Computed values

Q: What does r²SCAN give for Ti3Pd4 in R-3?
A: The net magnetization is 0.00 μB per atom.

Q: What does r²SCAN give for a (203)-oriented Al16Ni3Sc4 surface in P4/mmm (nonmagnetic calculation)?
A: The surface energy is 1.46 J/m².

Task: estimate the r²SCAN+U result for NbCrRa2O6 in P63/mmc.
Answer: E_f -3.01 eV per atom

Q: What does ensemble Monte Carlo (on r²SCAN's valleys corrected by HSE06, with an input set by hand) give for HgAg2SiSe3S in Cm (bands: hse06, direction: fastest, kelvin: 300, field: 100, length: 50, deformation: 0.6) (remark: with an input chosen by hand, with imaginary phonons left out)?
A: The longitudinal electron mobility (∥ E, Monte Carlo) is 570 cm2/V·s.

Q: What does r²SCAN give for ZrSc2O5 in Cmcm?
A: The E_f is -3.79 eV per atom.

Task: estimate the r²SCAN result for NbRhO4 in C2/m.
Answer: bulk elastic modulus 185 GPa

Task: estimate the a fit to the RPA's screening (on r²SCAN's bands) result for BeHg3S4 in I-42m.
Answer: reciprocal screening length 1.24 Å⁻¹

Task: estimate the r²SCAN result for CrPt5 in Cmmm.
Answer: volumetric mass density 18.98 g/cm3, energy relative to the most stable decomposition products -5 meV/atom, atomisation energy per atom 5.53 eV per atom and density of states at the Fermi energy 1.21 per eV per atom

Task: estimate the r²SCAN+rVV10 result for tetragonal BiOI in P4/nmm.
Answer: highest directional κ_L at 300 K (r2SCAN+vdW) 3.7 W m-1 K-1

Q: What does HSE06 give for CsAs5S8 in Cm?
A: The N_v*K* for holes (HSE06) is 2.6, the smallest principal hole effective mass (HSE06) is 0.42 m_e, the largest principal hole effective mass (HSE06) is 4.43 m_e, the smallest HSE06-calculated vertical energy distance from the hole band to the next band near the VB edge is 0.18 eV, the assured p-type complexity factor at the HSE06 level is 2.6 and the assured hole density-of-states effective mass (HSE06) is 1.94 m_e.

Q: What does r²SCAN give for Ni3CuO6 in Cmmm?
A: The width of the energy window where the principal components of Re ε differ in sign is 0.00 eV, the CIELAB chroma is 2, the CIELAB L* is 76, the color coordinate a* is 2, the color coordinate b* is 2 and the solar absorption efficiency of a flat surface is 52 %.

Q: What does r²SCAN give for Ti4MgN2 in Cmcm?
A: The E_f is -1.02 eV per atom.

Q: What does r²SCAN give for the (210) surface of CoSb2O6 in P42/mnm (remark: may be polar)?
A: The surface energy is 1.46 J/m².

Task: estimate the r²SCAN+U result for cubic double perovskite WZnBa2O6.
Answer: dimensionless Fröhlich parameter α (electrons) 3.66, Fröhlich polaron binding energy for electrons 247.2 meV, electron large-polaron effective mass 3.923 m_e, high-frequency dielectric constant ε_∞ used in the polaron model 4.52, total (electronic + ionic) dielectric constant used for polaron modeling 31.9 and mode-averaged longitudinal polar-optical phonon energy 64 meV

Task: estimate the r²SCAN result for SrCa2Lu6O12 in P-6.
Answer: elastic shear modulus 75 GPa and tensile modulus 190 GPa

Task: estimate the r²SCAN result for a (111)-oriented UMgSr2O6 surface in P21/c.
Answer: surface energy 1.14 J/m²

Q: What does PBEsol, of the electrons alone, at long wavelengths give for pyrochlore Hf2La2O7?
A: The index of refraction is 2.169 and the birefringence δ is 0.000.

Task: estimate the r²SCAN, intrinsic part, bands filled at 300 K result for GaSnSb in I4mm.
Answer: collinear spin Hall conductivity from r2SCAN with spins parallel to the spin current 196 ħ/e S/cm and spin-Hall conductivity (SHC) at the r²SCAN level 207 ħ/e S/cm

Task: estimate the r²SCAN result for B1 BiLa.
Answer: bulk elastic modulus 51 GPa
In experiments on it, the bulk modulus is 52 GPa (rock salt (B1), powder, high-pressure synchrotron XRD).

Task: estimate the r²SCAN, intrinsic part, bands filled at 300 K result for NbCaO3 in Pnma.
Answer: collinear spin Hall conductivity from r2SCAN with spins parallel to the spin current 35 ħ/e S/cm and spin-Hall conductivity (SHC) at the r²SCAN level 7 ħ/e S/cm

Task: estimate the Boltzmann equation in r²SCAN+rVV10 result for TlTaSe3 in Pnma.
Answer: coherence fraction κ_C/(κ_P + κ_C) at 300 K from r2SCAN BTE calculations 22.00 %, max/min LTC anisotropy at 300 K (DFT-r2SCAN + BTE) 5.61, minimum over directions of the lattice thermal conductivity κ_l at 300 K from r2SCAN Boltzmann transport 0.31 W m-1 K-1, ⟨Γ/ω⟩ (phonon BTE, r2SCAN, 300 K) 6.40 % and κ_l,avg (300 K, phonon BTE, r2SCAN) 0.80 W m-1 K-1

Task: estimate the phonons alone in r²SCAN, at 300 K result for InRh2As in P21/c.
Answer: r2SCAN electron mean free path at 300 K, including any spin-orbit correction 6.1 nm and r2SCAN electron-phonon resistivity at 300 K, SOC-corrected where applicable 35.85 μΩ cm

Q: What does r²SCAN+rVV10 give for a (311)-oriented SnPb7Te8 surface in Fm-3m?
A: The surface energy is 0.43 J/m².

Q: What does r²SCAN give for ZnNiY2 in P21/m?
A: The width of the energy window where the principal components of Re ε differ in sign is 0.00 eV, the CIELAB chroma is 5, the CIELAB L* is 80, the color coordinate a* is -1, the color coordinate b* is 5 and the minimum plasma energy over polarizations is 2.54 eV.

Q: What does r²SCAN+U give for CoNdCaO4 in I4mm (remark: 4f levels left out)?
A: The computed energy gap is 1.61 eV.

Task: estimate the r²SCAN, for the best-conducting or the mean polarisation result for Co4Mn3Ge6 in Cmm2 (remark: above a zero of ε1 at 0.37 eV that is too damped to count).
Answer: lowest plasmon energy ħω_p (highest-conductivity or averaged polarization) 19.07 eV

Q: What does r²SCAN give for a (110)-oriented Ru3Ca2O8 surface in C2/m?
A: The surface energy is 1.07 J/m².

Q: What does isotropic Eliashberg theory in r²SCAN give for 9R Li in R-3m?
A: The isotropic Migdal–Eliashberg critical temperature is 0.2 K.
Experiment gives it a superconducting temperature of 0.0004 K (roughly).

Task: estimate the HSE06 result for Nb2CaO4 in Pbcm.
Answer: net magnetization 0.00 μB per atom

Task: estimate the r²SCAN result for Cu4Sc3Si4 in Immm.
Answer: intrinsic resistivity at 300 K 16.6 μΩ cm

Q: What does r²SCAN+rVV10, from the Fermi surface give for Nb3Ge2 in P4/mbm?
A: The mean plasma frequency is 3.71 eV.

Q: What does r²SCAN+rVV10 give for CdSr2Br6 in P21/c?
A: The net magnetization is 0.00 μB per atom.